Calculated properties

Calculations on HoLa2O4Cl (P4/mmm, #123) with SCAN+rVV10 yield a largest on-site spin moment of 3.950 μ_B.
Calculations on RbMgCrBr6 (P312, #149) with DFT-HSE06 yield a largest on-site spin moment of 3.057 μ_B.
Calculations on Cs2CuMnI5Cl (Fmm2, #42) (120° spin spiral) with DFT (LDA) yield a largest on-site spin moment of 3.745 μ_B and an E − E(FM start) of 3.308 meV per Mn atom.
Calculations on YUO4 (P4/mmm, #123) with rVV10+U yield a largest on-site spin moment of 1.194 μ_B.
Calculations on NpF3 (P63/m) with PBEsol+U yield a largest on-site spin moment of 3.487 μ_B.
Calculations on Y6OsO12 (R-3, #148) with DFT-HSE06 yield a largest on-site spin moment of 1.477 μ_B.
With HISS, we obtain for FeInF6 (R-3m, #166) (remark: not the ground state) a largest on-site spin moment of 4.290 μ_B.
Calculations on TlNiAlF6 (P312, #149) with DFT-PBEsol yield a largest on-site spin moment of 1.645 μ_B.
With DFT-HSE06, we obtain for LiFeO2 (I4_1/amd, #141) (up-up-down-down spin configuration) (remark: doubtful: the run may have ended in a false, metastable or unconverged electronic or spin state) a largest on-site spin moment of 2.891 μ_B. In experiments on LiFeO2 (tetragonal, I41/amd), the ordered moment is 4.5 μB (for Fe, 77 K).
With HISS, we obtain for Fe4Sb5O13 (P-1, #2) (remark: not the ground state) a largest on-site spin moment of 4.247 μ_B.
Calculations on VNb2WSe8 (Pmm2, #25) with HSE06+D3(BJ) yield a largest on-site spin moment of 1.606 μ_B.
With DFT-r2SCAN, we obtain for Cs2MnF2Cl4 (I4/mmm, #139) a largest on-site spin moment of 2.920 μ_B.
With DFT (LDA), we obtain for LiCrS2 (P-3m1, #164) (remark: not the ground state) a largest on-site spin moment of 2.710 μ_B. Measurements on it find an ordered moment of 2.26 μB (powder, for Cr, neutron diffraction).
Calculations on CrGaSe3 (P21/m) (spins alternating (010) planes) with rev-vdW-DF2 yield a largest on-site spin moment of 2.844 μ_B and an energy referenced to the state obtained from a ferromagnetic (FM) initial guess of -14.56 meV per Cr atom.
With TM, we obtain for PbVO3 (P2_1/m, #11) (ferromagnetic configuration) a largest on-site spin moment of 0.978 μ_B.
Calculations on MnPd7 (I4/mmm, #139) with mBEEF yield a largest on-site spin moment of 4.252 μ_B.